GeO2 [P41212] by WC → atomic volume 14 Å³/atom [expt.: GeO2 (P42/mnm): volume 9.20 Å³/atom (diffraction)]
SnGe4C [P3m1] by GGA-PBE (remark: doubtful: it includes the strain energy of another functional's geometry) → ΔH_f 0.5 eV/atom
MnFe2PtB2 [Cmm2] by SevenNet-l3i5 (machine-learned potential) → atomic volume 10 Å³/atom
AgCu3Ni2Sn2 [R3m] by MS2 → atomic volume 14 Å³/atom
MgCdTe₂ (magnesium cadmium telluride) [P3m1], -1.5% (0001) biaxial strain by GGA-PBEsol → atomic volume 33 Å³/atom
TaVN2 [P-6m2] by r²SCAN → cell parameter a 2.857 Å, c-axis length 5.524 Å, density 11.05 g/cc, mean NN distance 2.128 Å, shortest V–X distance (X in the first shell) 2.103 Å, maximum first-shell bond length around vanadium 2.103 Å
CdMnTi₂O₆ (cadmium manganese titanium oxide) [R3̄], ordered R3̄ structure with 0% unlike-atom pairs by RPBE (remark: not the ground state) → highest spin moment of any atom 4.474 μB, energy relative to the ordered R3 structure 0.328 meV per atom
WMoS₄ (tungsten molybdenum sulfide) [P6̄m2], +1% (0001) biaxial strain by HSE → computed band-gap energy 1.3 eV [expt.: unstrained WMoS4 (alloy, P63/mmc): band gap 1.4 eV (photoluminescence at ambient conditions)]
TaWMo3Cu [R3m] by EAM (force field) → lowest zone-center optical phonon frequency (negative if imaginary) 40.56 cm⁻¹
AsBInSb [Pm] by SevenNet-0 (machine-learned potential) → Voigt–Reuss–Hill shear modulus 9.44 GPa, E_Hill 24.82 GPa, Hill-averaged Poisson ratio 0.314, longitudinal wave speed c_L in a polycrystal 2.443 km s⁻¹, S-wave velocity of the polycrystalline material 1.271 km s⁻¹, Debye temperature derived from elastic moduli 149.1 K
MnPt₂Ni₉ intermetallic [P4/mmm] by GGA-PBEsol → computed band-gap energy 0.0 eV
fluorite-type strontium chloride [Fm3̄m] by GGA-PBEsol → atomic volume 28 Å³/atom [expt.: volume 28.30 Å³/atom (diffraction)]
GeNdSi [Imma], -4.5% (001) biaxial strain by DFT-LDA (remark: doubtful) → electronic density of states near the Fermi level (within about 0.2 eV) 3.879 states/eV per atom, near-E_F spin polarization 88.77 %
Ta₂NbN₃ (tantalum niobium nitride) [Pmm2], under uniaxial strain of +3% in the [010] direction, other dimensions fixed by GGA-PBEsol → electronic density of states near the Fermi level (within about 0.4 eV) 0.124 states/eV per atom, elastic strain energy 15.86 meV per atom, longitudinal stress in uniaxial tension (+) or compression (−) 15.25 GPa
In8Te2Se3S3 [P3m1] by optB88-vdW (remark: doubtful: it includes the strain energy of another functional's geometry) → ΔH_f -0.5 eV/atom
Ge₄SSeTe₂ [C2/m] by PET-OMAD-S (machine-learned potential) → incompressibility 59 GPa